Al2LaLuO6 [I-42m]; PET-OMat-S (machine-learned potential); volume: 11 Å³ per atom
Mo2S3Se [P21/m]; PBE+D3(BJ); lattice constant a: 5.502 Å; lattice constant b: 3.179 Å; lattice constant c: 12.28 Å; density: 5.673 g/cm³; mean distance to the nearest neighbour: 2.419 Å; β of the conventional cell: 90.44 °
AgAu2 [Immm], -4.5% biaxial strain in the (001) plane; EAM (force field); volume: 17 Å³ per atom
Al2FeO4 [I41/amd]; DFT-r2SCAN; net moment: 0.0 μB per atom
thortveitite-type In2Ge2O7 [C2/m], +2% uniaxial strain along [010]; DFT-PBEsol; mean electron mass: 0.23 electron masses
O2SnZn [P21/m]; PBE+D3(BJ); mean electron mass: 0.40 electron masses
AuNiF3 [R-3]; PBE+U; net moment: 0.4 μB per atom
InO7ScSi2 [C2]; DFT-PBEsol; mean electron mass: 0.52 electron masses
Co2NiRu [P4/mmm]; DFT-PBEsol; density: 10.38 g/cm³; mean distance to the nearest neighbour: 2.499 Å; lattice constant a: 3.555 Å; lattice constant c: 3.514 Å; mean distance from the Ru site to its 12 nearest neighbours: 2.504 Å
wurtzite-derived β-CuGaO2; DFT-PBE; volume: 12 Å³ per atom [observed: volume = 11.90 Å³/atom (293 K, diffraction)]
FeNiPt [P3m1], -0.8% biaxial strain in the (11-20) plane; DFT-PBEsol; density of states within about 0.2 eV of the Fermi level: 0.872 states/eV per atom; mean Fermi velocity: 3.971 10⁵ m/s; spin polarisation near the Fermi level: -57.45 %; largest spin moment on one atom: 2.754 μB
CdHgSeTe [P3m1], -2% biaxial strain in the (0001) plane; DFT-PBE; energy relative to the unstrained cell: 6.069 meV/atom; mean in-plane stress, positive in tension: -1.412 GPa
CoNiS2 [P-3m1]; RPBE; density of states within about 0.2 eV of the Fermi level: 0.848 states/eV per atom; mean Fermi velocity: 3.073 10⁵ m/s
F7MnNa2V [Imma]; PBE+U; lattice constant a: 7.530 Å; lattice constant b: 10.76 Å; lattice constant c: 7.689 Å
GaLiO2 [P4mm]; rev-vdW-DF2; volume: 14 Å³ per atom [observed: GaLiO2 (Pna21): volume = 10.75 Å³/atom (diffraction)]
O2Si [Ima2]; GLLB-SC; calculated smallest direct gap: 10.55 eV [observed: O2Si (P42/mnm): optical gap = 8.75 eV (single crystal, 290 K, optical absorption threshold)]
Ag7InS4 [C2/m]; DFT-PBEsol; mean distance from the S site to its 4 nearest neighbours: 2.422 Å
Ru3TaTi2 [P4/mmm]; DFT-r2SCAN (remark: doubtful); density of states within about 0.2 eV of the Fermi level: 0.438 states/eV per atom
HfN5Nb2Ta2 [I4mm]; DFT-PBEsol; lattice constant a: 3.097 Å; lattice constant c: 22.32 Å; density: 12.35 g/cm³; mean distance to the nearest neighbour: 2.180 Å
Ge9Si [I-4m2], +1.12% shear strain between [001] and [110]; DFT (LDA); calculated smallest direct gap: 0.276 eV
EuLi2 [Fd-3m]; DFT-r2SCAN; volume: 28 Å³ per atom
W4Se7Te [Cm], -2.4% biaxial strain in the (100) plane; PBE+D3(BJ); calculated band gap: 0.8 eV
YB6 [Pm-3m]; PET-MAD-S 1.6 (machine-learned potential); shear modulus (Hill average): 95.30 GPa; Young's modulus (Hill average): 239.4 GPa; elastic constant C11: 441.6 GPa; elastic constant C12: 24.71 GPa; elastic constant C44: 52.94 GPa; Poisson's ratio (Hill average): 0.256 [observed: Young's modulus = 383 GPa]
TiVO4 [Cmmm], +1.2% biaxial strain in the (100) plane; DFT-PBEsol; longest distance from V to its first shell of neighbours: 1.932 Å; strain normal to the (100) plane: -0.440 %